| crystal | symmetry | system | method | remark | theoretical band gap [eV] | expt. |
|---|---|---|---|---|---|---|
| Ca3NbFe2S9 | P-3m1 | on the lattice of Sr3NbFe2S9 | DFT-HSE06 | - | 0.0 | - |
| lanthanum manganese aluminum sulfide La3MnAlS7 | P6_3 | no spin | LDA+U | - | 0.0 | - |
| silver chromium niobium sulfide Ag2Cr3NbS8 | R-3m | spins up-up-down | DFT-HSE06 | doubtful | 0.2 | - |
| ZnInGaSe3Te | P1 | P1 order with 50% unlike pairs | DFT-HSE06 | - | 1.7 | - |
| ordered Cd0.5Zn0.5Se | P3m1 | - | PBEsol+D3(BJ) | - | 0.7 | Cd0.5Zn0.5Se (alloy, F-43m): band gap = 2.1 eV (experimental value quoted from Adachi's 2009 compilation) |
| Nb2O5 | C2/m | - | DFT-HSE06 | doubtful: a label or description may not fit the structure that was computed | 4.1 | Nb2O5 (amorphous): band gap = 3.4 eV |
| yttrium gallium oxide Y3GaO6 | Cmc2_1 | +0.8% uniaxial strain along [100] | DFT-r2SCAN | - | 4.3 | unstrained Y3GaO6 (Cmc21): band gap = 5.49 eV (powder, UV-visible absorption) |
| platinum nickel silicide PtNi2Si4 | R-3m | - | DFT-PBEsol | - | 0.0 | - |
| tungsten chromium oxide WCrO6 | P4/nmm | at 10 GPa | DFT-PBEsol | - | 0.0 | - |
| C13H6F4O4Te | P2_12_12_1 | - | WC | - | 2.2 | - |
| bismuth gallium nitride BiGa3N4 | Pmm2 | - | DFT-HSE06 | - | 0.0 | - |
| sodium molybdenum oxide Na3MoO4 | I-42m | - | DFT-HSE06 | - | 2.1 | - |
| intermetallic Mo2IrAg2Pt3 | Pmm2 | - | DFT-PBEsol | - | 0.0 | - |
| Ag2HgSnSSe3 | Cm | - | DFT-r2SCAN | doubtful: so small a gap may close between the k-points | 0.0 | - |
| ordered Cs1.5Rb0.5Se | P-4m2 | on the lattice of Cs3RbS2 | B3PW91 | - | 3.2 | - |
| PbMgSSe | R3m | at 2 GPa | DFT-HSE06 | - | 0.5 | - |
| Sc2Si4O11 | P-1 | +0.8% uniaxial strain along [100] | DFT (LDA) | - | 4.0 | - |
| InGa6As6Sb | R3m | - | DFT (LDA) | - | 0.0 | - |
| Sb2AsSe2 | C2/m | - | rev-vdW-DF2 | - | 0.0 | - |
| TiTaPt2AlCu3 | Pmm2 | -3% biaxial strain in the (001) plane, other dimensions held | DFT-PBEsol | - | 0.0 | - |
| Th2NAsO | P3m1 | - | DFT-HSE06 | - | 1.5 | - |
| antifluorite K2ReCl6 | Fm-3m | +3% uniaxial strain along [001], other dimensions held | GW (G0W0 from r2SCAN) | not the ground state | 3.8 | - |
| In2Al2PSb3 | R3m | - | DFT-HSE06 | - | 0.3 | - |
| matlockite-type BaFI | - | - | PBE0 | - | 5.6 | - |
| HgGa4As4Se | R3m | +2.4% uniaxial strain along [1-100] | DFT (LDA) | - | 0.0 | - |
| PtSeS | Pm | Pm order with 50% unlike pairs | HSE06+D3 | - | 1.0 | - |
| Sn3STe5 | P3m1 | - | HSE06+D3(BJ) | - | 0.0 | - |
| Pd8Al | C2/m | on the lattice of Au8Al | DFT-PBEsol | - | 0.0 | - |
| intermetallic Fe3Pt2PdNi6 | Pmm2 | at 2.5 GPa | r2SCAN-L | - | 0.0 | - |
| intermetallic FePt2Ni | P4/mmm | - | PBEsol+SOC | - | 0.0 | - |
| Ba2YBiO2Te3 | Cm | - | DFT-HSE06 | - | 2.6 | - |
| GaAlBSb3 | Cm | - | SCAN | - | 0.2 | - |